When Ba2HfO6Zr (P4/mmm) is calculated with PBEsol, the calculated max. energy gap near EF is 3.292 eV and the calculated E_LUMO − E_HOMO is 3.292 eV. We ran PBE0 on Mg2CdZnS4 (Pm) and found that its calculated max. energy gap near EF is 4.008 eV and its calculated E_LUMO − E_HOMO is 4.008 eV. We ran PBE on chalcopyrite AlCuS2 and found that its calculated max. energy gap near EF is 1.673 eV and its calculated E_LUMO − E_HOMO is 1.673 eV. In experiments on it, the band gap is 3.5 eV (chalcopyrite, 298 K). We ran PBEsol on a substitutional Ti impurity at the Al site (site 3 of 6) in Al6GaP7 (Cm) (1 in 18) and found that its calculated max. energy gap near EF is 1.195 eV and its calculated E_LUMO − E_HOMO is 0.000 eV. When a substitutional Si impurity at the Ga site in GaInSe2 (P-3m1) (under -1.2% of biaxial strain in the (0001) plane, 1 in 8) is calculated with PBE+D3(BJ) (remark: doubtful), the calculated max. energy gap near EF is 0.410 eV. When a neutral Cu vacancy (site 2 of 2) in Cu2InAlO4 (P2/m) (32-atom cell) is calculated with vdW-DF, the calculated max. energy gap near EF is 1.279 eV and the calculated E_LUMO − E_HOMO is 0.000 eV. We ran optB88-vdW on CuLa4LiO8 (Cmmm) and found that its calculated max. energy gap near EF is 0.748 eV and its calculated E_LUMO − E_HOMO is 0.748 eV. When a free-standing 2D crystal of AsClTi is calculated with RPBE, the calculated max. energy gap near EF is 0.641 eV and the calculated E_LUMO − E_HOMO is 0.641 eV. When a substitutional Se impurity at the P site in Ca3Cl3P perovskite (1 in 4) is calculated with LAK, the calculated max. energy gap near EF is 2.594 eV and the calculated E_LUMO − E_HOMO is 0.000 eV. When GeSi (Pmma) (under +3% of biaxial strain in the (010) plane ({110} on the underlying cubic axes)) is calculated with HSE06, the calculated max. energy gap near EF is 0.440 eV and the calculated E_LUMO − E_HOMO is 0.440 eV. Experiment gives Si0.5Ge0.5 (alloy, amorphous) an optical gap of 1.45 eV (film, hydrogenated a-Si,Ge:H, about 50 at.% Ge, glow discharge, Tauc plot). When a substitutional Au impurity at the Zn site (site 3 of 3) in Mg3S5SeZn3 (P3m1) (1 in 9) is calculated with r²SCAN, the calculated max. energy gap near EF is 1.750 eV and the calculated E_LUMO − E_HOMO is 0.000 eV. When a substitutional O impurity at the Cl site in Cl2Mn (C2/m) (1 in 24) is calculated with r²SCAN+rVV10, the calculated max. energy gap near EF is 1.677 eV and the calculated E_LUMO − E_HOMO is 0.730 eV. We ran PBEsol on a substitutional As impurity at the Te site in a sheet of MoTe2 (7.14% As) (remark: doubtful: the moment doesn't fit the electron count, so bands are partly filled on this k-mesh) and found that its calculated max. energy gap near EF is 0.996 eV and its calculated E_LUMO − E_HOMO is 0.000 eV. We ran PBE+D4 on chalcopyrite MgSiAs2 (I-42d) and found that its calculated max. energy gap near EF is 1.415 eV and its calculated E_LUMO − E_HOMO is 1.415 eV. As measured, it has a band gap of 1.83 eV. When a substitutional Bi impurity at the Ge site (site 2 of 5) in Ge5N8Si (Pm) (1 in 10) is calculated with HSE06 (remark: doubtful: a missing or small moment may come from starting with too little spin, or none), the calculated max. energy gap near EF is 1.553 eV, the calculated E_LUMO − E_HOMO is 0.000 eV, the M_tot per cell is 0.000 μ_B and the highest spin moment of any atom is 0.000 μ_B. We ran HSE06@PBE on WMo3Te8 (Imm2) and found that its calculated max. energy gap near EF is 1.138 eV and its calculated E_LUMO − E_HOMO is 1.138 eV.